First-principles data

Compound  Symmetry  System  Functional  Remark  Result  observed
Sb4S2SeTe3  No. 8  -  PET-OMat-S+D3(BJ) (machine-learned potential)  -  volume 28.1 Å³ per atom  -
TaMoS4  Pmma  sheet, 1 layer  r2SCAN+D3(BJ)  -  mean distance to the nearest neighbour 2.425 Å; height between the outermost atoms 3.105 Å; lattice constant a 3.266 Å; lattice constant b 5.664 Å  -
IrRu  No. 187  (11-20) facet, 5.4 Å film  rev-vdW-DF2  -  density of states within about 0.2 eV of the Fermi level 1.433 states/eV per atom  -
AlFeMnTi  No. 216  (1 1 0) facet, 6.2 Å film  r²SCAN  doubtful: it includes the strain energy of another functional's geometry  surface energy 1.94 J/m²  -
Ag4ScY  No. 65  neutral scandium antisite on the silver site (Sc_{Ag}) (next to 5 Ag, 3 Sc and 2 Y), 36-atom cell, from the pure elements  GGA-PBEsol  -  formation energy 1.22 eV  -
Ag3MgCa4  No. 123  silver-site gold (Au_{Ag}) (site 2 of 3), 1 in 12  r2SCAN+D3(BJ)  -  substitution energy -1.05 eV  -
Hf4Se7Te  P3m1  As substituting for Se (site 6 of 7), 1 in 21  rev-vdW-DF2  doubtful: it includes the strain energy of another functional's geometry  substitution energy 2.00 eV  -
B19 PtTi  -  -  GGA-PBEsol  -  volume 15.1 Å³ per atom  PtTi (Pm-3m): volume 16.26 Å³/atom (diffraction)
NpLi3NaO5  No. 8  -  HSE  -  largest spin moment on one atom 1.224 μB  -
Al4Zn3Ba  No. 123  aluminum-site lead (Pb_{Al}), 1 in 16  GGA-PBEsol  -  density of states within about 0.4 eV of the Fermi level 0.338 states/eV per atom  -
Al3Pd2Sc3Si  No. 189  (10-10) facet, 6.1 Å film  PET-MAD-S 1.6 (machine-learned potential)  -  surface energy 1.64 J/m²  -
BaAg3Sb2  C2/m  -  GGA-PBEsol  -  volume 24.9 Å³ per atom  -